- AuTlNAs (space group R3m), pressurized to 3 GPa: GGA-PBEsol mean atomic volume 19.5 Å³ per atom
- cubic SrTiO3 (space group Pm-3m), +1% biaxial strain in the (001) plane: PET-OMAD-S (machine-learned potential) mean atomic volume 11.9 Å³ per atom [measured: unstrained SrTiO3 (Pm-3m): volume 11.85 Å³/atom (diffraction)]
- Ti3HfO8 (space group C2/m), +1.2% isotropic strain within the (001) plane: GFN1-xTB (tight binding) mean atomic volume 9.8 Å³ per atom
- ThCr2Si2-type Ni2BaAs2, ε_[001] = -1.5%, uniaxial: GGA-PBEsol mean atomic volume 19.2 Å³ per atom
- HfGe2SiO8 (space group P3), +2.4% biaxial strain in the (0001) plane: GGA-PBEsol mean atomic volume 19.3 Å³ per atom
- NbTa5Sb2 (space group P-4m2), -1% isotropic strain within the (001) plane: LAK mean atomic volume 18.8 Å³ per atom
- Nb2TaK3O9 (space group Cm): GGA-PBEsol mean atomic volume 12.8 Å³ per atom
- ScTlSe2 (space group R-3m), -3.6% uniaxial strain along [0001]: PET-OMat-S (machine-learned potential) mean atomic volume 26.2 Å³ per atom
- CsCl-type TiNi: GGA-PBE mean atomic volume 13.6 Å³ per atom [measured: TiNi (P21/m): volume 13.68 Å³/atom (diffraction)]
- Sn2GeSeTe2 (space group P-3m1): GGA-PBE mean atomic volume 29.2 Å³ per atom
- V3AgO2F6 (space group P21/c): PBE+U mean atomic volume 12.7 Å³ per atom
- Ti2HfBa3O9 (space group Pmm2): SevenNet-0+D3(BJ) (machine-learned potential) mean atomic volume 13.7 Å³ per atom
- CoRu7 (space group Pmmm), +0.8% isotropic strain within the (001) plane: GGA-PBE mean atomic volume 13.6 Å³ per atom
- IrCuAl (space group C2/m), at 4 GPa: PET-MAD-S 1.6 (machine-learned potential) mean atomic volume 12.9 Å³ per atom
- Hf2ScKO6 (space group Amm2), pressurized to 5 GPa: r²SCAN mean atomic volume 13.2 Å³ per atom
- HInO2 (space group Pmn21): GGA-PBEsol mean atomic volume 9.9 Å³ per atom [measured: volume 9.80 Å³/atom (diffraction)]